Q: What does hybrid DFT (HSE06) give for LaYCuZn (P4mm)?
A: The DOS within ~0.2 eV of E_F is 0.742 states/eV per atom, the mean magnitude of the group velocity on the Fermi surface is 3.812 10⁵ m/s, the modulus of rigidity (Hill average) is 27.07 GPa, the VRH-averaged elastic modulus E is 69.75 GPa, the elastic stiffness constant C11 is 85.03 GPa and the elastic stiffness constant C12 is 36.80 GPa.

Q: What does DFT (LDA) give for VSn2Se6 (R-3) (remark: not the ground state; doubtful)?
A: The DOS within ~0.2 eV of E_F is 0.504 states/eV per atom.

Task: estimate the AM05 result for MnCo2Ge (Fm-3m).
Answer: DOS within ~0.2 eV of E_F 0.317 states/eV per atom, mean magnitude of the group velocity on the Fermi surface 5.119 10⁵ m/s, spin polarization P close to the Fermi level 93.34 % and largest on-site spin moment 2.977 Bohr magnetons
When it is measured, the ordered moment is 3.25 μB (for Mn, XMCD).

Task: estimate the DFT (r2SCAN) result for ScSi (Pnma) (cell parameters taken from TiSi).
Answer: DOS within ~0.2 eV of E_F 0.493 states/eV per atom

Q: What does MS-B86bl give for V4AuSnC2 (P-6m2)?
A: The DOS within ~0.2 eV of E_F is 0.649 states/eV per atom.

Task: estimate the mBEEF result for ZrTiSi (P-62m).
Answer: DOS within ~0.2 eV of E_F 0.633 states/eV per atom

Q: What does OFR2 give for WMo2Al (Ama2)?
A: The DOS within ~0.2 eV of E_F is 0.457 states/eV per atom.

Q: What does DFT-PBEsol give for hcp Cd (P63/mmc)?
A: The DOS within ~0.2 eV of E_F is 0.218 states/eV per atom, the mean magnitude of the group velocity on the Fermi surface is 14.28 10⁵ m/s, the direction-averaged Drude plasma frequency is 8.044 eV, the unscreened plasma energy in the basal plane is 7.816 eV, the ω_p ∥ c is 8.483 eV and the ρ_0λ averaged over transport directions is 11.96 10⁻¹⁶ Ω m².

Task: estimate the DFT (LDA) result for Cr2AlB (P63/mmc) (+1.6% uniaxial strain along [11-20]).
Answer: DOS within ~0.2 eV of E_F 0.844 states/eV per atom, strain energy per atom 2.232 meV/atom and axial stress under uniaxial loading (tensile positive) 4.169 GPa

Q: What does DFT (LDA) give for SrPtSb (P-6m2)?
A: The DOS within ~0.2 eV of E_F is 0.476 states/eV per atom and the mean magnitude of the group velocity on the Fermi surface is 6.226 10⁵ m/s.

Q: What does WC give for Ca2Sc6O (Fm-3m)?
A: The DOS within ~0.2 eV of E_F is 1.633 states/eV per atom.

Q: What does HSEsol+SOC give for ZnSb2 (Immm) (cell parameters taken from MgSb2)?
A: The DOS within ~0.2 eV of E_F is 0.357 states/eV per atom.

Task: estimate the r2SCAN+rVV10 result for SrLaZr2O6 (I-42m).
Answer: DOS within ~0.2 eV of E_F 0.353 states/eV per atom

Q: What does hybrid DFT (HSE06) give for Ti2TaRe3 (P3m1)?
A: The DOS within ~0.2 eV of E_F is 0.578 states/eV per atom.

Q: What does DFT (r2SCAN) give for Ti2Pt2NiCuAl2 (P-4m2) (ε_[001] = -2%, uniaxial)?
A: The DOS within ~0.2 eV of E_F is 0.594 states/eV per atom, the strain energy per atom is 0.767 meV/atom and the axial stress under uniaxial loading (tensile positive) is -0.873 GPa.

Task: estimate the DFT-PBEsol result for BAl3SbAs3 (P3m1).
Answer: DOS within ~0.2 eV of E_F 0.118 states/eV per atom, modulus of rigidity (Hill average) 34.99 GPa, VRH-averaged elastic modulus E 90.15 GPa, elastic stiffness constant C11 111.0 GPa, elastic stiffness constant C12 48.38 GPa and elastic stiffness constant C13 38.42 GPa

Task: estimate the WC result for BaLa2Se3 (P-3m1).
Answer: DOS within ~0.2 eV of E_F 0.490 states/eV per atom

Task: estimate the DFT-PBEsol result for MgHfAs2 (R-3m).
Answer: DOS within ~0.2 eV of E_F 0.195 states/eV per atom and mean magnitude of the group velocity on the Fermi surface 6.282 10⁵ m/s

Task: estimate the MS2 result for MgTiAuZn (F-43m) (cell parameters taken from MgZrAuZn).
Answer: DOS within ~0.2 eV of E_F 0.515 states/eV per atom and mean magnitude of the group velocity on the Fermi surface 4.159 10⁵ m/s

Task: estimate the DFT (r2SCAN) result for CaAg2In (Fm-3m) (pressurized to 6 GPa).
Answer: DOS within ~0.2 eV of E_F 0.399 states/eV per atom and mean magnitude of the group velocity on the Fermi surface 8.295 10⁵ m/s

Task: estimate the hybrid DFT (HSE06) result for MgLaPd2Al (I-4m2).
Answer: DOS within ~0.2 eV of E_F 0.480 states/eV per atom

Task: estimate the BEEF-vdW result for CoNiB2 (Amm2).
Answer: DOS within ~0.2 eV of E_F 0.529 states/eV per atom, mean magnitude of the group velocity on the Fermi surface 3.211 10⁵ m/s, direction-averaged Drude plasma frequency 4.742 eV and ρ_0λ averaged over transport directions 8.230 10⁻¹⁶ Ω m²

Q: What does SCAN give for Hf2Zr2C (P4/mmm) (remark: doubtful)?
A: The DOS within ~0.2 eV of E_F is 1.106 states/eV per atom.

Task: estimate the vdW-DF-C09 result for Zr3Zn (I4/mmm).
Answer: DOS within ~0.2 eV of E_F 0.685 states/eV per atom and mean magnitude of the group velocity on the Fermi surface 3.390 10⁵ m/s